DFT results

Within HSE06+D3(BJ), P (space group P2/m) (+1% uniaxial strain along [010], other dimensions held) is found to have a calculated band gap of 0.0 eV. When unstrained P (black phosphorus (orthorhombic, layered), Cmce) is measured, the band gap is 0.28 eV (12 K, FTIR reflectivity).